First-principles data

r²SCAN gives tetragonal SrI2 in P42/nmc a calculated least direct gap of 3.70 eV.
r2SCAN+rVV10 predicts that rhombohedral BiTeF in R3m has a density of 7.29 g/cm³ and a cohesive energy of 3.17 eV/atom.
r²SCAN predicts that CrVO4-type AlPO4 has a net moment of 0.00 μB per atom.
r2SCAN+U predicts that monoclinic KLaV2O6 in C2 has a calculated least direct gap of 0.33 eV.
PBEsol+DMFT at 600 K with a fixed double counting gives tetragonal CoNi6Ga in P4/mmm a magnetic ions' share of the states at the poorer edge of the gap by DMFT, taken as 0 if there is no gap or a wide band sets it of 0.00 %.
r2SCAN+rVV10 predicts that orthorhombic Ni2Se3 in Pmmn has a net moment of 0.00 μB per atom.
r2SCAN+DMFT at 600 K with a fixed double counting predicts that monoclinic Co3Se4 in C2/c (double counting: fixed, bands: r2scan, kelvin: 600) has a magnetic ions' share of the states at the poorer edge of the gap by DMFT, taken as 0 if there is no gap or a wide band sets it of 0.00 %.
r2SCAN+U predicts that LiCuMgCrO4 in P2/m has a gain of a spin spiral over the lowest collinear order of 1.1 meV per magnetic atom, a twist of the spin spiral of 246 ° per nm, a period of the spin spiral of 15 Å and an angle from collinear of the spiral's nearest spins that turn of 71 °.
G₀W₀@HSE06 with spin-orbit coupling gives hexagonal BaMgSb2 in P-6m2 (start: HSE06) a margin of the class by G0W0 of 0.14 eV.
HSE06 predicts that tetragonal Y2GeO in I-42d has a calculated band gap of 0.65 eV.
r²SCAN gives rhombohedral BaCdInBi2 in R-3m a volume of 36.5 Å³ per atom.
r2SCAN+rVV10 gives trigonal ZnAl2GeSe6 in P-31m an energy of formation of -0.60 eV per atom.
r²SCAN gives the (10-10) surface of CsCN in R3m a surface energy of 0.15 J/m².
r2SCAN+rVV10 gives monoclinic FeBSe3 in C2/m an energy of formation of -0.23 eV per atom.
r²SCAN gives tetragonal Na4RuO4 in I4/m (remark: the magnetic order is undecided) a largest atomic moment of 0.99 μB, a magnetisation of 0.20 T and a lead of parallel spins over the best other order of 0.0 meV per magnetic atom.
r²SCAN gives the (21-31) surface of BaPd6TiSe2S6 in R-3 (remark: perhaps lowered by a distortion) a surface energy of 0.63 J/m².
r²SCAN predicts that rhombohedral Tm5ZrMnCo9Si2 in R3m has a bulk modulus of 122 GPa.
r2SCAN+rVV10 predicts that trigonal InAlSe2S in P3m1 has a volume of 24.2 Å³ per atom.
AFQMC on cohesion (against r2SCAN) gives CaTi(BO3)2 in R-3 a correction by AFQMC to the cohesive energy of -0.11 eV per atom.
r²SCAN gives rhombohedral NaCa3RuO6 in R-3c a net moment of 0.00 μB per atom.
r2SCAN+rVV10 predicts that BiCu2InTe4 in R-3m has a volume of 25.4 Å³ per atom.
r2SCAN+rVV10 predicts that monoclinic BiTi2O6 in C2/c has an energy of formation of -2.63 eV per atom.
Experiment gives K2[B(OH)3](C4H2O4) (P212121) a volume of 11.74 Å³/atom (296 K, diffraction). r²SCAN predicts that orthorhombic K2[B(OH)3](C4H2O4) in P212121 has a volume of 11.7 Å³ per atom.
r²SCAN gives tetragonal La2PtGe2 in I41md a volume of 24.9 Å³ per atom.
diffusion Monte Carlo on cohesion (with LDA's fixed nodes, against r2SCAN) gives CaI2 in Pbcn a correction by diffusion Monte Carlo to the cohesive energy of 0.04 eV per atom.
r²SCAN gives monoclinic Y2V3Ni in C2 a largest atomic moment of 2.00 μB, a magnetisation of 0.00 T, a size of the spin polarisation at Fermi level of 0.00 % and a lead of parallel spins over the best other order of -162 meV per magnetic atom.
r²SCAN predicts that orthorhombic CaIrO3F in Pbcn has an energy of formation of -2.09 eV per atom.
HSE06+D3 predicts that triclinic RuNbO5 in P-1 has an energy of formation of -1.70 eV per atom.
r2SCAN+U predicts that monoclinic Cu2Mg3O5 in C2/m has a bulk modulus of 156 GPa.
r²SCAN predicts that trigonal AlTiTaO6 in P321 has a density of 6.40 g/cm³, an energy above competing phases of 27 meV/atom and a cohesive energy of 6.90 eV/atom.
r²SCAN gives trigonal Y2SiI2 in P-3m1 a shear modulus of 12 GPa and a Young's modulus of 29 GPa.
r²SCAN predicts that tetragonal Cu3SiO5 in I-42m has a calculated band gap of 0.68 eV.